Within revPBE, tetragonal CHfN$_2$Zr$_2$ (I4mm, no. 107) is found to have a DOS near E$_F$ (about ±0.2 eV) of 0.247 states/eV per atom.
Within r2SCAN, tetragonal GeRu$_2$Ti (P4/mmm, no. 123) (remark: doubtful) is found to have a DOS near E$_F$ (about ±0.2 eV) of 0.244 states/eV per atom.
Within PBEsol, L12 Rh$_3$Ta is found to have a DOS near E$_F$ (about ±0.2 eV) of 0.518 states/eV per atom, an average Fermi velocity of 5.381 10⁵ m/s, a Hill shear modulus of 171.7 GPa, an E$_{VRH}$ of 431.2 GPa, an elastic stiffness constant C$_{11}$ of 463.8 GPa and an elastic stiffness constant C$_{12}$ of 209.7 GPa.
Within AM05, Nb2C (P-3m1) is found to have a DOS near E$_F$ (about ±0.2 eV) of 0.475 states/eV per atom and an average Fermi velocity of 3.007 10⁵ m/s.
Within MS2, cubic NbC (niobium monocarbide) (Pm$\bar{3}$m, no. 221) (keeping the NbO lattice) is found to have a DOS near E$_F$ (about ±0.2 eV) of 0.927 states/eV per atom.
Within PBE, hexagonal AgCu$_2$Sn (P$\bar{6}$m2, no. 187) is found to have a DOS near E$_F$ (about ±0.2 eV) of 0.424 states/eV per atom and an average Fermi velocity of 9.192 10⁵ m/s.
tetragonal AlRuTi$_2$ (P4/mmm, no. 123) was studied in PBE, where its DOS near E$_F$ (about ±0.2 eV) equals 1.026 states/eV per atom and its average Fermi velocity equals 2.140 10⁵ m/s.
Within PBE, rhombohedral Al$_2$PSb (R$\bar{3}$m, no. 166) is found to have a DOS near E$_F$ (about ±0.2 eV) of 0.381 states/eV per atom and an average Fermi velocity of 8.608 10⁵ m/s.
Within r2SCAN, anti-NiAs-type niobium mononitride is found to have a DOS near E$_F$ (about ±0.2 eV) of 0.175 states/eV per atom, an average Fermi velocity of 4.565 10⁵ m/s, a Hill shear modulus of 211.9 GPa, an E$_{VRH}$ of 524.6 GPa, an elastic stiffness constant C$_{11}$ of 615.7 GPa and an elastic stiffness constant C$_{12}$ of 224.9 GPa. Experiment gives NbN (hexagonal epsilon, P63/mmc) a shear modulus of 201 GPa (ceramic, 300 K, ultrasonic measurements). Experiment gives NbN (hexagonal) a Young's modulus of 480 GPa.
Within PBEsol, hexagonal PtTe (P6$_3$/mmc, no. 194) (keeping the ZrTe lattice) (remark: doubtful) is found to have a DOS near E$_F$ (about ±0.2 eV) of 0.754 states/eV per atom, an average Fermi velocity of 5.102 10⁵ m/s, a direction-averaged Drude plasma frequency of 6.130 eV and an unscreened plasma frequency along c of 7.067 eV.
Within r2SCAN, WGeV (I4mm) is found to have a DOS near E$_F$ (about ±0.2 eV) of 0.883 states/eV per atom, an average Fermi velocity of 3.716 10⁵ m/s, a Hill shear modulus of 79.93 GPa, an E$_{VRH}$ of 213.9 GPa, an elastic stiffness constant C$_{11}$ of 306.9 GPa and an elastic stiffness constant C$_{12}$ of 166.9 GPa.
Within WC, tetragonal Au$_2$Y (I4/mmm, no. 139) is found to have a DOS near E$_F$ (about ±0.2 eV) of 0.362 states/eV per atom and an average Fermi velocity of 6.450 10⁵ m/s.